According to PBEsol, GeSi3 [R3m] (under +1% of biaxial strain in the (0001) plane ({111} on the underlying cubic axes)) has a unit-cell edge length a of 3.927 Å and a cell parameter along the c axis of 18.90 Å.
At the PBE level, Au substituting for W in Mo7W [Im-3m] (1 in 4) (remark: doubtful: the average over energy may be far from the value at the Fermi level itself, and can even change the other way) shows a DOS within ~0.4 eV of E_F of 0.678 states/eV per atom.
At the PBE0@PBE level, a 2D sheet of zirconium tin platinum sulfide (Zr2SnPtS8) [No. 12] (layer count 1) shows a theoretical bandgap energy of 2.49 eV.
According to MACE-MPA-0 (machine-learned potential), Mg8S3O5 [C2] has a formation energy of -2.08 eV per atom.
According to PBE, TaPO [P21/c] has a formation energy of -1.38 eV per atom.
According to PBEsol, the (100) face of yttrium scandium indium nitride (Y2Sc2InN5) [No. 12] (film 14.3 angstroms in thickness) has an E_vac − E_F of 3.37 eV.
According to LDA, the (100) face of t-ZrO2 (film 9.1 angstroms in thickness) has a CBM depth below vacuum of 2.46 eV. Experimentally, ZrO2 (phase not stated) has an electron affinity of 2.5 eV.
According to r2SCAN+rVV10, the (11-20) face of cobalt germanide (Co3Ge2) [No. 187] (film 7.8 angstroms in thickness) has a DOS within ~0.2 eV of E_F of 0.626 states/eV per atom, a spin polarization near the Fermi level of -21.69 % and a largest atomic spin magnetic moment of 1.494 μ_B.
According to PBE+D3(BJ), the (11-20) face of As1 Ga2 N1 [No. 156] (film 3.6 angstroms in thickness) has an IP of 5.16 eV.
According to r2SCAN+rVV10, Ge2 Si2 Ti1 Zr1 [No. 22] has a DOS within ~0.2 eV of E_F of 0.324 states/eV per atom.
According to PET-OMat-S (machine-learned potential), intermetallic MnAuZn2 [No. 123] (remark: without LO-TO splitting) has a highest Γ-point phonon frequency of 214 cm-1.
At the PBEsol level, a neutral titanium antisite on the molybdenum site in intermetallic TiNbRuMo [No. 216] (32-site supercell) shows an average outward breathing displacement of the defect's nearest neighbours of 0.005 Å and a maximum atomic displacement in the host lattice of 0.025 Å.
According to PBEsol, the (100) surface of YTaO4 [P21] (15.3 Å film) has an IP of 6.82 eV.
At the SevenNet-0 (machine-learned potential) level, HfZrW4 [F-43m] shows a cell volume per atom of 18.6 Å³/atom.
At the PBE level, a film with its surfaces parallel to the (10-11) planes of aluminum boride (AlB2) (around 12 angstroms thick, outermost aluminum swapped out for manganese) shows a total magnetic moment per atom of 0.33 μB per atom.
According to r2SCAN+rVV10, zirconium-site hafnium in C1 N1 Zr2 [No. 166] (site fraction 1/14) (remark: doubtful: it includes the strain energy of another functional's geometry) has a substitution energy of -0.14 eV.
According to PBEsol, the (110) face of B2 PdCu [No. 221] (film 10.5 angstroms in thickness) has an E_vac − E_F of 5.15 eV.
At the PBE level, the (100) surface of rutile GeO2 [P42/mnm] (8.9 Å film) shows an average nearest-neighbor distance of 1.877 Å, a film thickness measured between the outermost atomic centers of 8.712 Å and a smallest interatomic separation of 1.845 Å.
At the r2SCAN+rVV10 level, a 2D sheet of Janus SnSSe [No. 156] (5-layer-thick film) (remark: doubtful) shows a CBM depth below vacuum of 6.20 eV.
According to HSE06@PBE, a 2D sheet of ordered W0.5Mo0.5S2 [No. 6] (layer count 1) has a theoretical smallest valence-to-conduction band gap at the same k-point of 2.353 eV. In experiments on bulk W0.5Mo0.5S2 (alloy, 2H, P63/mmc), the smallest direct gap is 1.94 eV (80 K, reflectance spectroscopy).
According to PBE, a neutral aluminum vacancy in scandium indium aluminum nitride (ScInAlN3) [No. 156] (24-site supercell) (remark: doubtful: the moment doesn't fit the electron count, so bands are partly filled on this k-mesh) has a net magnetic moment of the simulation cell (spin only) of 1.551 μ_B and a largest atomic spin magnetic moment of 0.501 μ_B.
At the PBE+D3 level, sulfur-site phosphorus in Ga4 S1 Se2 Te1 [No. 156] (site fraction 1/4) (remark: doubtful: it includes the strain energy of another functional's geometry) shows a substitution energy of 1.41 eV.
At the BLYP level, the (10-10) face of hafnium titanium nitride (HfTi2N3) [No. 164] (film 5.3 angstroms in thickness) shows a DOS within ~0.2 eV of E_F of 0.519 states/eV per atom.
At the PBE level, a neutral O interstitial in SiO2 [P6322] (36-atom cell) shows a maximum atomic displacement in the host lattice of 0.304 Å.